Computed values

Bi2Sb2Se3Te3 (Cm), two-dimensional (2D) nanosheet, 2-layer slab by PBE+D3(BJ) -> cleavage energy 0.43 J/m²
NaGa3 (Fm-3m) by MACE-MPA-0 (machine-learned potential) -> elastic constant C11 35.44 GPa, elastic constant C12 37.94 GPa, elastic constant C44 3.78 GPa
Ga2AlAs2Sb (P3m1), Mg substituting for Ga (next to 1 As and 3 Sb), 1 in 8 by DFT-PBE -> lattice constant a 4.155 Å, lattice constant c 10.44 Å, mean distance from the doped site to its 4 nearest neighbours 2.691 Å, change in volume per atom 0.621 %
NbTe4 (niobium tetratelluride) (P4/mcc) by DFT-PBE -> volume 30.5 Å³ per atom [measured: volume = 27.67 Å³/atom (diffraction)]
Nb2WTaMo (Amm2) by SCAN (remark: doubtful: it includes the strain energy of another functional's geometry) -> formation energy -0.10 eV per atom
β-Si3N4 (P63/m), (0001) surface, 5.8 Å film by DFT-PBE -> calculated smallest direct gap 2.517 eV [measured: bulk Si3N4 (Fd-3m): band gap = 4.85 eV (powder, soft X-ray emission and absorption)]
SrAl4 (I4/mmm), (100) surface, 6.6 Å film by DFT-PBEsol -> work function 3.95 eV [measured: SrAl4 (body-centred tetragonal, I4/mmm): work function = 3.05 eV (film, (001) face, UPS secondary electron cutoff)]
Ba2ZrHfO6 (P4/mmm) by DFT-r2SCAN -> mean electron effective mass 0.51 electron masses
Nb2CN (P-3m1), neutral N interstitial, 36-atom cell, from the pure elements by DFT-PBEsol -> formation energy 3.47 eV
TaNbCN (R3m) by DFT (LDA) -> density of states within about 0.4 eV of the Fermi level 0.307 states/eV per atom
Ir4Cd (10-11) surface (R-3m), 7.1-Å-thick slab by DFT-PBEsol -> density of states within about 0.2 eV of the Fermi level 1.244 states/eV per atom
Li2HfO3 (lithium hafnate) (C2/m), (100) slab, 18.7-Å-thick slab by DFT (LDA) -> electron affinity 2.14 eV
h-TiAl2 (010) surface, 12.1-Å-thick slab by DFT-PBEsol -> surface energy 1.74 J/m²
Bi3GaO6 (R3) by SevenNet-0 (machine-learned potential) -> shear modulus (Hill average) 17.92 GPa, Young's modulus (Hill average) 49.99 GPa, elastic constant C11 143.7 GPa, elastic constant C12 112.8 GPa, elastic constant C13 52.80 GPa, elastic constant C33 75.25 GPa
InTe (C2/m), (010) surface, 4.4 Å film by DFT-PBEsol -> mean distance to the nearest neighbour 2.829 Å, distance between the film's outermost nuclei 3.471 Å, shortest distance between two atoms 2.810 Å
TiW4 (C2/m) by EAM (force field) -> volume 16.2 Å³ per atom